Calculated properties

- triclinic NbAlW10 [P-1]: DFT (r2SCAN) volume per atom 15.9 Å³ per atom
- AgAlS2 [P3m1]: DSH calculated band gap 3.01 eV; vs measured: AgAlS2 (I-42d): band gap 3.19 eV (the energy of the direct band-edge exciton, at 300 K, by thermoreflectance spectroscopy, on a single crystal)
- tetragonal RbAuC2 [P4/mmm]: DFT (r2SCAN) unit-cell parameter a 4.493 angstrom, unit-cell edge length c 5.191 angstrom, ρ 4.856 g cm⁻³, average distance from each atom to its closest neighbor 1.923 angstrom, shortest C nearest-neighbour distance 1.239 angstrom, longest C bond length in the first coordination shell 1.239 angstrom
- cubic MgHfIrIn [F-43m]: DFT (r2SCAN) ρ 11.66 g cm⁻³, average distance from each atom to its closest neighbor 2.867 angstrom, unit-cell parameter a 6.622 angstrom, average distance from the In site to its 8 nearest neighbors 2.867 angstrom
- RaSrSTe [R3m], +3% uniaxial strain along [0001], other dimensions held: DFT (PBEsol) (remark: without LO-TO splitting) maximum zone-center phonon frequency (no LO-TO splitting) 170 1/cm
- monoclinic ZrSn3Te8 [P2/m]: hybrid DFT (HSE06) density of states N(E) averaged over approximately EF ± 0.4 eV 0.563 states/eV per atom
- hexagonal Ti2CAs [P6_3/mmc]: HSE03 density of states N(E) averaged over approximately EF ± 0.2 eV 0.558 states/eV per atom
- tetragonal Al2SnSe [I-42d]: EV93 (remark: doubtful) directionally averaged hole effective mass (harmonic mean) 0.372 m0